DFT results

With PBEsol, we obtain for orthorhombic MgCdS2O8 (Amm2) an electron effective mass of 0.48 m_0.
With PBE, we obtain for orthorhombic SrCaTi2O6 (Cmcm) a cell parameter a of 7.780 Å, a lattice parameter b of 7.791 Å, a c-axis length of 7.806 Å, a crystal density of 4.484 g/cc and a mean NN distance of 2.079 Å.
Calculations on Co2B (I4/mcm) with PBEsol yield a crystal density of 8.523 g/cc, a mean NN distance of 2.098 Å, a cell parameter a of 4.901 Å, a c-axis length of 4.174 Å and an avg. NN distance at the Co site (15 neighbors) of 2.429 Å. In the lab, it shows a density of 8100 kg/m³ and a = 5.016, c = 4.22 Å (CuAl2 type, X-ray powder diffraction).
With r2SCAN, we obtain for orthorhombic Cs4Si3Se3 (Fmm2) a heat of formation of -0.60 eV/atom.
Calculations on cubic Cs2TlBiBr6 (Fm-3m) (ε_biax = -2.4% in the (001) plane, all other strains zero) with PBE yield a theoretical E_g (direct) of 1.426 eV.
With WC, we obtain for AuBiSe2 (P3m1) a mean density of states in a window of roughly ±0.2 eV centred on E_F of 0.261 states/eV per atom and a mean Fermi velocity ⟨v_F⟩ of 4.528 10⁵ m/s.
With PET-OMat-S (machine-learned potential), we obtain for trigonal Ir2PtNi (P3m1) (remark: without LO-TO splitting) a highest phonon wavenumber at q = 0 (without LO–TO splitting) of 242 cm⁻¹.
With rev-vdW-DF2, we obtain for WMo3Te8 (Pmm2) (+1% uniaxial strain along [100], other dimensions held) an E_strained − E_unstrained of 0.903 meV atom⁻¹ and a tension-positive uniaxial stress of 1.222 GPa.
Calculations on orthorhombic CdMg3SeTe3 (Pmm2) with MACE-MPA-0 (machine-learned potential) yield a Hill-averaged shear modulus G_H of 12.73 GPa, a VRH Young's modulus of 34.15 GPa, a Poisson's ratio (Hill) of 0.342, a longitudinal sound speed in the polycrystalline material of 3.611 km/s, a polycrystalline transverse sound velocity of 1.771 km/s and a Debye temperature from elastic constants of 184.4 K.
With LDA, we obtain for SnSb2Se2Te2 (R-3m) (-1.6% biaxial strain in the (0001) plane) a mean density of states in a window of roughly ±0.2 eV centred on E_F of 0.265 states/eV per atom, an E_strained − E_unstrained of 2.517 meV atom⁻¹ and a mean in-plane stress σ_∥ (positive = tensile) of -0.816 GPa.
Calculations on orthorhombic NaLaZr2O6 (Amm2) with MACE-MPA-0+D3(BJ) (machine-learned potential) yield a heat of formation of -3.32 eV/atom.
With PBEsol, we obtain for Ni2AgSn2 (P3m1) an average volume per atom of 16.6 Å3/atom.
With LDA, we obtain for MnO (I-4m2) an average volume per atom of 11.3 Å3/atom. When MnO (Fm-3m) is measured, the volume is 11.02 Å³/atom (diffraction).
With LDA, we obtain for monoclinic ordered Si0.5Sn0.5 (Cm) (under uniaxial strain of +0.75% in the [010] direction) a mean density of states in a window of roughly ±0.2 eV centred on E_F of 0.064 states/eV per atom, an E_strained − E_unstrained of 0.448 meV atom⁻¹ and a tension-positive uniaxial stress of 0.723 GPa.
With PBEsol, we obtain for Zr3TeSe3S2 (R3) (on the lattice of Pt3TeSe3S2) a theoretical band-gap energy of 0.00 eV.
With PBE, we obtain for tetragonal TiTaAl6 (P4/mmm) (biaxially strained by +0.5% in the (001) plane) a lattice strain Δd/d_0 of the (001) planes of -0.195 %.